Computed values

Task: estimate the GGA-PBE result for periclase (MgO) (20 GPa) (remark: without LO-TO splitting).
Answer: highest zone-center phonon frequency 473 cm⁻¹
As measured, MgO (rocksalt, Fm-3m) at ambient pressure has a highest zone-centre phonon of 396 cm⁻¹ (single crystal, 300 K, infrared spectroscopic ellipsometry).

Task: estimate the PBE+D3(BJ) result for wurtzite AlN (No. 186) (12 GPa).
Answer: hole mass (harmonic mean over directions) 0.679 m_e

Task: estimate the GGA-PBEsol result for orthorhombic Zn<sub>4</sub>Mn<sub>3</sub>Ta (No. 65) (+1.5% (100) biaxial strain).
Answer: volume 14 Å³ per atom

Q: What does r²SCAN give for hexagonal CoSb<sub>6</sub>Se<sub>2</sub> (No. 189)?
A: The formation energy is 0.3 eV per atom.

Q: What does GGA-PBEsol give for tetragonal Ba<sub>2</sub>SbF (No. 123)?
A: The bulk modulus is 36 GPa.

Q: What does LDA give for orthorhombic HfTiO<sub>4</sub> (No. 65) (+1.6% (001) biaxial strain)?
A: The hole mass (harmonic mean over directions) is 2.336 m_e, the energy relative to the unstrained cell is 6.695 meV/atom and the mean in-plane stress, positive in tension is 6.258 GPa.

Task: estimate the rVV10 result for tetragonal ZrRu<sub>2</sub>PbO<sub>6</sub> (No. 123) (remark: doubtful).
Answer: density of states at the Fermi level 0.643 states/eV per atom

Q: What does HSEsol give for tetragonal PbSnCs<sub>2</sub>I<sub>6</sub> (No. 83)?
A: The theoretical band gap is 1.5 eV.
As measured, CsPb0.5Sn0.5I3 (alloy, Pnma) has a band gap of 1.34 eV (film, optical absorption).

Q: What does PET-OMat-S (machine-learned potential) give for InGaPAs (P-4m2) (-3.6% biaxial strain in the (110) plane) (remark: without LO-TO splitting)?
A: The highest zone-center phonon frequency is 338 cm⁻¹.

Q: What does MACE-MPA-0 (machine-learned potential) give for monoclinic GaIn<sub>2</sub>Sb<sub>3</sub> (No. 8)?
A: The shear modulus (Hill average) is 20.76 GPa, the Young's modulus (Hill average) is 53.61 GPa, the Poisson's ratio (Hill average) is 0.291, the Vickers hardness (empirical estimate) is 3.134 GPa, the longitudinal speed of sound in a polycrystal is 3.601 km/s and the transverse speed of sound in a polycrystal is 1.954 km/s.

Q: What does r²SCAN give for tetragonal SiGa (No. 119)?
A: The density of states within about 0.2 eV of the Fermi level is 0.421 states/eV per atom and the mean Fermi velocity is 11.67 10⁵ m/s.

Q: What does GGA-PBEsol give for monoclinic Ti<sub>4</sub>Si<sub>3</sub>Ge (No. 10) (10 GPa)?
A: The lattice constant a is 4.076 Å, the lattice constant b is 3.564 Å, the lattice constant c is 7.472 Å, the density is 5.330 g/cm³ and the mean distance to the nearest neighbour is 2.571 Å.

Q: What does LDA give for cubic CdY<sub>2</sub>Se<sub>4</sub> (No. 227) (0.5 GPa)?
A: The lattice constant a is 11.45 Å, the density is 5.362 g/cm³, the mean distance to the nearest neighbour is 2.653 Å, the shortest distance from Y to its first shell of neighbours is 2.798 Å, the longest distance from Y to its first shell of neighbours is 2.798 Å and the change in volume is -0.720 %.
Experiment gives CdY2Se4 (Fd-3m) at ambient pressure a = 11.66 Å (experimental value from ICSD).

Task: estimate the GGA-PBEsol result for a nanosheet of GeSc<sub>2</sub>Te<sub>4</sub> (ε = +2.4% along the shortest lattice translation, zero transverse strain).
Answer: hole mass (harmonic mean over directions) 0.231 m_e, energy relative to the unstrained cell 2.899 meV/atom and uniaxial stress, positive in tension 2.110 N/m

Q: What does GGA-PBE give for cubic AsTe (No. 225) (+1.6% axial strain in the [111] direction)?
A: The volume is 26 Å³ per atom.

Q: What does GGA-PBEsol give for rhombohedral MnGeSeTe (No. 160) (remark: not the ground state)?
A: The mean Fermi velocity is 3.706 10⁵ m/s and the largest spin moment on one atom is 4.111 μB.

Q: What does GGA-PBEsol give for a sheet of Sn2GeMgO4 (+1.6% uniaxial strain along a shortest lattice vector, other dimensions held)?
A: The hole mass (harmonic mean over directions) is 3.895 m_e, the energy relative to the unstrained cell is 1.560 meV/atom and the uniaxial stress, positive in tension is 0.867 N/m.

Q: What does GGA-PBE give for orthorhombic NiIrGe<sub>2</sub> (No. 31) (+0.5% (001) biaxial strain)?
A: The energy relative to the unstrained cell is 0.547 meV/atom and the mean in-plane stress, positive in tension is 1.101 GPa.

Task: estimate the GGA-PBEsol result for trigonal ZnCdSSe (No. 156) (remark: without LO-TO splitting).
Answer: highest zone-center phonon frequency 279 cm⁻¹

Task: estimate the GGA-PBE result for CO2 (P6222).
Answer: volume 8 Å³ per atom
In experiments on CO2 (Pa-3), the volume is 14.82 Å³/atom (150 K, diffraction).

Q: What does GGA-PBE give for rhombohedral ZnMgO<sub>2</sub> (No. 160) (remark: doubtful: it includes the strain energy of another functional's geometry)?
A: The formation energy is -2.0 eV per atom.

Task: estimate the SevenNet-0 (machine-learned potential) result for tetragonal AlCrW<sub>2</sub>N<sub>2</sub> (No. 99) (-1.5% (001) biaxial strain) (remark: doubtful: it relaxed to a cell whose proportions differ from the given one's by over 8%).
Answer: volume 11 Å³ per atom

Q: What does MACE-MPA-0 (machine-learned potential) give for trigonal EuGeN<sub>2</sub> (No. 156) (+2.4% axial strain in the [1-100] direction) (remark: doubtful: it relaxed to a cell whose proportions differ from the given one's by over 8%)?
A: The energy relative to the unstrained cell is 1.953 meV/atom and the uniaxial stress, positive in tension is 1.439 GPa.

Q: What does PET-OMat-S (machine-learned potential) give for orthorhombic TaVO<sub>4</sub> (No. 30)?
A: The lowest optical phonon at the zone centre (negative if imaginary) is 123.3 cm⁻¹.